optB86b-vdW predicts that Cu2SnTe3 in Imm2 has a DOS within ~0.2 eV of E_F of 0.140 states/eV per atom.
PET-MAD-S 1.6 (machine-learned potential) predicts that Cd2Hg2ZnTe5 in Cm has an arithmetic mean of the Voigt and Reuss shear moduli of 14.31 GPa, a modulus of elasticity (Hill average) of 38.38 GPa, a Poisson's ratio from the Hill-averaged bulk and shear moduli of 0.341, a speed of sound (longitudinal, polycrystalline) of 3.017 km s⁻¹, a v_t (polycrystal) of 1.481 km s⁻¹ and a Debye temperature Θ_D from the average sound velocity of 153.1 K.
PBEsol predicts that triclinic Ta2BiInO8 in P-1 has a static k value of 38.5.
PBEsol predicts that tetragonal NiSe in P42/mmc has a DOS within ~0.4 eV of E_F of 0.766 states/eV per atom and a highest Gamma-point phonon wavenumber of the calculated cell of 316.2 cm^-1.
EV93 gives RbLiMoO4 in I-4 an average high-frequency dielectric constant of 2.536, an orientationally averaged refractive index in the long-wavelength limit of 1.592 and a refractive index difference n_e − n_o of 0.007.
r2SCAN predicts that orthorhombic AgYS2 in P212121 has a lowest zone-centre optic mode frequency (negative when imaginary) of 28.25 cm^-1.
PBEsol gives tetragonal Zn2PdBaSi in I4mm (+3% shear deformation between [110] and [001]) a lowest zone-centre optic mode frequency (negative when imaginary) of 76.62 cm^-1.
PET-OMAD-S (machine-learned potential) gives rhombohedral ordered PbS0.4Se0.6 in R-3m a single-crystal elastic constant C44 of 43.34 GPa, a Poisson's ratio from the Hill-averaged bulk and shear moduli of 0.297, a speed of sound (longitudinal, polycrystalline) of 3.155 km s⁻¹, a v_t (polycrystal) of 1.696 km s⁻¹ and a Debye temperature Θ_D from the average sound velocity of 187.2 K.
r2SCAN predicts that monoclinic Nb3LiO8 in Cm (2 GPa) has a longest Li bond length in the first coordination shell of 2.135 Å and a volume change of -1.594 %.
optPBE-vdW predicts that monoclinic ZnLi2SiSe2S2 in C2 has a ΔE_f of -1.01 eV per atom.
PBEsol predicts that tetragonal AgSO4 in I-4 (remark: without LO-TO splitting) has a highest Γ-point phonon frequency of 1012 cm^-1. In experiments on AgSO4 (beta, monoclinic CuSO4-related, P21/c), the highest zone-centre phonon is 1184 cm⁻¹ (powder, Raman spectroscopy).
MACE-MPA-0 (machine-learned potential) predicts that Cd2SiO4 in I4/mmm (remark: without LO-TO splitting) has a highest Γ-point phonon frequency of 729 cm^-1.